DFT results

| Crystal | Symmetry | Theory | Average volume per atom [Å^3/atom] | expt. |
|---|---|---|---|---|
| cubic KNa2GaH6 | #225 | HSE06 | 14 | - |
| monoclinic Mg4STe3 | #8 | r²SCAN | 31 | - |
| monoclinic Sc6SbSe5 | #12 | r²SCAN | 21 | - |
| Y6Mg3ZnGa2 | Cm | r²SCAN | 25 | - |
| Hf2MoSi2 | P4/mbm | PBEsol | 16 | - |
| α-polonium | - | PBEsol | 36 | volume 37.43 Å³/atom (283 K, diffraction) |
| orthorhombic Nb2WGe6 | #21 | r2SCAN+SOC | 16 | - |
| Zn3PbSe4 | Pm-3m | r²SCAN | 22 | - |
| orthorhombic RhCuAl2 | #67 | PET-OMat-S (machine-learned potential) | 14 | - |
| Sr2Sn2Se3S | Cm | r²SCAN | 29 | - |
| Ba2ZnAl2 | Immm | PBEsol | 30 | - |
| Ga4BAs3Sb2 | R3m | r²SCAN | 23 | - |
| tetragonal TiNb2Mo5 | #139 | PBEsol | 16 | - |
| trigonal Ti4CuNiAl6 | #164 | SevenNet-0 (machine-learned potential) | 15 | - |
| Y2Sc2BiTe3 | Cmmm | HSE06 | 28 | - |
| orthorhombic Cd2HgSSe2 | #36 | Stillinger-Weber (force field) | 27 | - |
| monoclinic SrCa3Cd4P6 | #8 | r²SCAN | 23 | - |
| orthorhombic BaZnO2 (barium zinc oxide) | #63 | optB88-vdW | 16 | BaZnO2 (P3121): volume 17.00 Å³/atom (diffraction) |
| tetragonal YGeS | #139 | PBEsol | 20 | - |
| monoclinic Hf2V3Mo2 | #12 | PBEsol | 16 | - |
| tetragonal La2Y2Ge2O | #139 | r2SCAN+D3(BJ)-ATM | 24 | - |
| ThCr2Si2-type HoFe2Si2 | - | MACE-MPA-0 (machine-learned potential) | 15 | - |
| orthorhombic BaPb2SrO4 | #65 | PBEsol | 18 | - |
| cubic Mg3CTe | #221 | LDA | 17 | - |